DFT results

B3LYP gives spinel MnCr2S4 in Fd-3m a calculated electronic band gap of 2.55 eV.

r2SCAN0 gives AuCl3 in P21/c a calculated electronic band gap of 3.50 eV.

vdW-DF-cx predicts that A15 GeV3 has a calculated electronic band gap of 0.00 eV. Experiment gives GeV3 (Pm-3n) a band gap of 0 eV (a metal, no gap).

an optimally tuned hybrid with spin-orbit coupling predicts that AgAlTe2 in I-42d (using the r2SCAN-rVV10 relaxed structure) has a calculated electronic band gap of 2.34 eV. Experiment gives AgAlTe2 (I-42d) a band gap of 2.27 eV (300 K, room-temperature measurement quoted from Tell et al.).

r2SCANh gives CaN2Zn2 in P-3m1 a calculated electronic band gap of 1.81 eV. Measurements on CaN2Zn2 (P-3m1) find a band gap of 1.9 eV (crystalline CaN2Zn2, powder, 300 K, optical absorption).

DFT-LDA gives chalcopyrite LiGaTe2 in I-42d a calculated electronic band gap of 1.61 eV. As measured, it has a band gap of 2.31 eV (chalcopyrite).

CAM-B3LYP predicts that cubic spinel Ge3N4 (r²SCAN-relaxed geometry) has a calculated electronic band gap of 6.41 eV.

DFT (PBEsol) predicts that BiCl6Cs2Na in Fm-3m has a calculated electronic band gap of 3.66 eV. Experiment gives it an optical gap of 3.1 eV (powder, diffuse reflectance).

HSEsol gives B4K2O7 in P-1 a calculated electronic band gap of 6.61 eV.

B3LYP predicts that Na2O7Ti3 in P21/m has a calculated electronic band gap of 5.02 eV. When Na2O7Ti3 (P21/m) is measured, the optical gap is 3.7 eV (pristine, undoped, UV-vis diffuse reflectance).

HSE06 hybrid DFT predicts that Na2O12Se4Zn3 in C2/c has a calculated electronic band gap of 5.30 eV.

G0W0@HSE06 predicts that Tl2SnS3 in C2/m (on the r2SCAN+rVV10 structure) has a calculated electronic band gap of 1.96 eV. In the lab, it shows a band gap of 1.44 eV (indirect).

HSEsol gives olivine-type GeMg2Se4 a calculated electronic band gap of 2.40 eV. In the lab, it shows a band gap of 2.02 eV (orthorhombic, single crystal).

r2SCAN0 predicts that rock-salt RbI in Fm-3m (on the r2SCAN+rVV10 structure) has a calculated electronic band gap of 5.93 eV. When RbI (Fm-3m) is measured, the band gap is 6.1 eV (rocksalt).

BLYP gives cubic GeTe a calculated electronic band gap of 0.71 eV. Measurements on GeTe (amorphous) find an optical gap of 0.7 eV (amorphous).

G0W0@HSE06 with spin-orbit coupling predicts that MnPS3 in C2/m (using the r2SCAN-rVV10 relaxed structure) has a calculated electronic band gap of 3.69 eV. In the lab, it shows a band gap of 2.94 eV (layered MPS3 structure, 5 K, optical).